Computed values

formula	symmetry	case	method	remark	result	measured
Ag1 Ca1 Ga1 Mg1 Se4	I-4, No. 82	-	optB88-vdW	-	m<sub>h</sub>* (harmonic average over directions) 1.988 m_0	-
Ca2 Pt1 Rh3	R-3m, No. 166	Ba substitutional on Ca (Ba<sub>Ca</sub>), site fraction 1/8	rev-vdW-DF2	-	density of states within about 0.4 eV of the Fermi energy 0.880 states/eV per atom	-
LuCo2Ge2	I4/mmm	(100) surface, 5.8 Å film	r²SCAN	-	E<sub>vac</sub> − E<sub>F</sub> 4.29 eV	-
Ag1 S2 Y1	P2<sub>1</sub>2<sub>1</sub>2<sub>1</sub>, No. 19	Zr substitutional on Y (Zr<sub>Y</sub>), x_Zr = 25%	HSEsol	-	theoretical largest gap near E<sub>F</sub> 1.334 eV; theoretical E<sub>gap</sub> (HOMO-LUMO) 0.000 eV	-
WMo5C3	Cm	-	r²SCAN	-	density of states within about 0.4 eV of the Fermi energy 0.506 states/eV per atom	-
Ba1 Cd1 O1 S1	-	(11-20) film, film thickness ~8 Å, plane indexed on the ordered lattice, Pb replacing the outermost Ba atoms	r²SCAN	-	electron affinity χ 2.86 eV	-
In1 N1 Zr2	P6<sub>3</sub>/mmc, No. 194	W substitutional on Zr (W<sub>Zr</sub>), x_W = 25%	r²SCAN	-	cell parameter a 3.287 Å; c lattice constant 14.36 Å; doped-site bond distance d<sub>avg</sub>, averaged over the 3 nearest neighbours 2.121 Å; relative change in mean atomic volume -3.891 %	-
Al1 Fe2 W1	P4/mmm, No. 123	(110)-oriented surface, 16.1 Å thick film	LDA	-	density of states within about 0.2 eV of the Fermi energy 0.747 states/eV per atom	-
Li4OBr2	I4/mmm	-	DD-RSH-CAM	-	theoretical largest gap near E<sub>F</sub> 7.766 eV; theoretical E<sub>gap</sub> (HOMO-LUMO) 7.766 eV	-
Nb3TeSe	Fmm2	-	r2SCAN+D3(BJ)	-	average volume per atom 20.9 Å3/atom	-
Hf<sub>2</sub>CSe MAX phase	-	(11-20)-oriented surface, 8.5 Å thick film	r2SCAN+SOC	doubtful: it includes the strain energy of another functional's geometry	specific surface energy 2.22 J m-2	-
Cu4In	C2/c	Sn substituting for In, 1 in 6	HSE06	doubtful: it includes the strain energy of another functional's geometry	energy of substitution 0.02 eV	-
Co5 Ge3	P6<sub>3</sub>/mcm, No. 193	-	PBEsol	-	density of states within about 0.4 eV of the Fermi energy 0.981 states/eV per atom; spin polarisation in the vicinity of the Fermi level -34.50 %; maximum spin magnetic moment on a single atom 0.718 μB	-
Fe3CoNi	R3m	(11-20) surface, 7.4 Å film	PBEsol	not the ground state	specific surface energy 2.69 J m-2	-
CsAc2F7	Cmmm	-	PBEsol	without LO-TO splitting	highest phonon wavenumber at q = 0 (without LO–TO splitting) 441 cm^-1	-
Au2 Pt1	P-3m1, No. 164	-	PET-OMat-S (machine-learned potential)	-	average volume per atom 17.0 Å3/atom	-
Cu1 Fe1 Sb1	R3m, No. 160	(11-20)-oriented surface, 4.1 Å thick film	HSE06	-	E<sub>vac</sub> − E<sub>F</sub> 4.64 eV	-
I10 Ni1 Y6	P-1, No. 2	Te substitutional on I (Te<sub>I</sub>) (site 2 of 5), x_Te = 10%	HSE06	-	cell parameter a 7.624 Å; unit cell dimension b 9.584 Å; c lattice constant 9.716 Å; doped-site bond distance d<sub>avg</sub>, averaged over the 3 nearest neighbours 3.009 Å; relative change in mean atomic volume -0.554 %	-
CsCl-type ruthenium monoaluminide	-	Be substitutional on Al (Be<sub>Al</sub>), x_Be = 6.25%	r²SCAN	-	density of states within about 0.4 eV of the Fermi energy 0.744 states/eV per atom	-
wolframite-type gallium orthotantalate	-	Bi substitutional on Ta (Bi<sub>Ta</sub>), site fraction 1/8	r2SCAN+rVV10	-	energy of substitution 8.00 eV	-
Ir1 O4 Y1	P2<sub>1</sub>/c, No. 14	(001)-oriented surface, 10.8 Å thick film	r²SCAN	-	E<sub>vac</sub> − E<sub>F</sub> 4.77 eV	-
copper sesquioxide (Cu<sub>2</sub>O<sub>3</sub>)	Cmmm, No. 65	-	GAM	-	density of states within about 0.4 eV of the Fermi energy 0.605 states/eV per atom; spin polarisation in the vicinity of the Fermi level -8.89 %; maximum spin magnetic moment on a single atom 0.360 μB	-
Mn2AuS4	Fd-3m	Cu substituting for Au, 1 in 4	PBEsol+DMFT	-	maximum long-time d-shell magnetic moment in the paramagnetic phase 2.636 μB; largest unscreened (instantaneous) d-shell local moment 2.980 μB	-
Cu7 Zn1	Fm-3m, No. 225	neutral Cu on the Zn site (Cu<sub>Zn</sub>), supercell size: 32 atoms, chemical potential limit: Cu-rich	r2SCAN+D3(BJ)	-	defect formation enthalpy ΔH<sub>f</sub> -0.06 eV	-
beta-TeI	C2/m	neutral Te vacancy (3-fold site), 24-atom cell	DD-r2SCANH	-	theoretical largest gap near E<sub>F</sub> 1.234 eV; theoretical E<sub>gap</sub> (HOMO-LUMO) 1.234 eV	undoped TeI (β, C2/m): band gap = 0.78 eV (single crystal, thermal gap from conductivity, electrical conductivity vs temperature)
Ca1 La1 Zn1	I4mm, No. 107	(100)-oriented surface, 9.0 Å thick film	WC	doubtful: it includes the strain energy of another functional's geometry	specific surface energy 1.11 J m-2	-
Ba1 Ge2 Pd1 Si1	I4mm, No. 107	(100)-oriented surface, 9.0 Å thick film	HSE06	-	density of states within about 0.2 eV of the Fermi energy 0.354 states/eV per atom	-
Ga2 Ge1 Sr2	C2/m, No. 12	-	HSE06	doubtful: it includes the strain energy of another functional's geometry	formation enthalpy -0.52 eV per atom	-
B1 Ga1 Ru2	P2<sub>1</sub>/m, No. 11	Zn substitutional on Ga (Zn<sub>Ga</sub>), site fraction 1/8	PBEsol	-	energy of substitution 0.45 eV	-
Au1 In1 Pd3	Cmcm, No. 63	(100)-oriented surface, 4.6 Å thick film	HSE06	doubtful	density of states within about 0.2 eV of the Fermi energy 0.434 states/eV per atom	-
CuPN2	I-42d	-	r²SCAN	-	cell parameter a 4.460 Å; c lattice constant 7.671 Å	a = 4.503, c = 7.616 Å (powder X-ray diffraction)
Ge3 Si1 Sn3	P1, No. 1	neutral Ge vacancy (V<sub>Ge</sub>) (site 1 of 6), cell size N<sub>atoms</sub> = 42	LDA	-	density of states within about 0.4 eV of the Fermi energy 0.202 states/eV per atom	-